With MACE-MPA-0 (machine-learned potential), we obtain for the (001) β-GaAlO3 surface (5.6 Å slab) a surface energy σ of 0.70 J/m^2.

With RPBE, we obtain for the (001) Fe2Pt3Ni surface (P2/m) (19.8 Å slab) a magnetic moment per atom of 1.33 μB per atom.

With DFT (LDA), we obtain for MoPI (P63mc) a density of states within about 0.4 eV of the Fermi energy of 0.281 states/eV per atom, a polycrystalline shear modulus in the Voigt-Reuss-Hill approximation of 54.24 GPa, an isotropic Young's modulus in the Voigt–Reuss–Hill (VRH) scheme of 130.6 GPa, an elastic modulus C11 of 179.3 GPa, an elastic modulus C12 of 44.13 GPa and an elastic modulus C13 of 20.08 GPa.

With DFT (PBEsol), we obtain for Cd8SeSTe6 (Cm) a mass density of 5.746 g cm⁻³, a mean nearest-neighbour distance of 2.688 Å, a lattice constant a of 14.70 Å, a b-axis length of 8.978 Å, a length of lattice vector c of 10.70 Å and a β (conventional cell) of 133.4 degrees.

Calculations on Y4AsPSe3 (P-6m2) with TPSS yield an average volume per atom of 27.6 A^3/atom.

Calculations on CuAl5 (P2/m) with PET-MAD-S 1.6 (machine-learned potential) yield a polycrystalline shear modulus in the Voigt-Reuss-Hill approximation of 44.74 GPa and an isotropic Young's modulus in the Voigt–Reuss–Hill (VRH) scheme of 115.9 GPa.

Calculations on Mo2Se3Te (P3m1) with PBE+D2 yield a calculated largest eigenvalue gap in the neighborhood of the Fermi level of 0.675 eV and a calculated E_gap (HOMO-LUMO) of 0.675 eV. Experimentally, Mo2Se3Te (alloy, P63/mmc) has an optical gap of 1.42 eV (1 layer, photoluminescence peak).

Calculations on the (010) HfTiSi2 surface (P21/m) (7.3 Å slab) with DFT (LDA) yield a mean nearest-neighbour distance of 2.468 Å, a film thickness (nucleus to nucleus) of 5.682 Å and a shortest interatomic distance of 2.350 Å.

Calculations on SrCu2N2 (P2/m) with MACE-MPA-0 (machine-learned potential) yield a bulk modulus B0 of 77 GPa.

Calculations on neutral S on the Se site (S_Se) in HfSn2S5Se (P3m1) (36-atom supercell) with HSE06@PBE yield a calculated largest eigenvalue gap in the neighborhood of the Fermi level of 1.724 eV and a calculated E_gap (HOMO-LUMO) of 1.724 eV.

Calculations on YIn3N4 (Cmmm) with PW91 yield a ΔEf of -0.44 eV/atom.

Calculations on BN (Fmm2) with DFT (r2SCAN) yield a calculated Eg (direct) of 5.170 eV. Measurements on BN (hexagonal (layered), P63/mmc) find a smallest direct gap of 6.42 eV (film, 300 K, photocurrent excitation spectroscopy).